EAM (force field) predicts that MoAg in P2$_{1}$/m (remark: doubtful) has a volume of 17.5 A^3/atom.
GFN1-xTB (tight binding) gives Zr$_{2}$TaSi$_{9}$C$_{12}$ in P31m a volume of 12.4 A^3/atom.
EAM (force field) gives L10 NiPd in P4/mmm a volume of 13.1 A^3/atom.
DFT (PBEsol) gives ilmenite-type ZnSnO3 in R-3 a volume of 11.5 A^3/atom.
PET-OMAD-S (machine-learned potential) gives LiSrSb in Pnma a volume of 26.5 A^3/atom. Experiment gives it a volume of 27.29 Å³/atom (diffraction).
MACE-MPA-0 (machine-learned potential) predicts that Ga$_{4}$TeS$_{3}$Se$_{2}$ in P1 has a volume of 25.9 A^3/atom.
Stillinger-Weber (force field) gives CdZn$_{4}$Se$_{3}$Te$_{2}$ in R3m a volume of 25.8 A^3/atom.
DFT (PBE) gives TiNbO$_{4}$ in I$\bar{4}$m2 a volume of 12.6 A^3/atom.
PET-MAD-S 1.6 (machine-learned potential) gives PbSiGe$_{18}$ in Pm a volume of 23.7 A^3/atom.
DFT (PBEsol) predicts that BaCaF$_{4}$ in R$\bar{3}$m has a volume of 16.5 A^3/atom.
CHGNet 0.3.0 (machine-learned potential) gives LiFeO$_{2}$ in I4$_{1}$/amd a volume of 9.4 A^3/atom.
AM05 gives Cd$_{2}$SSe in R3m a volume of 27.1 A^3/atom.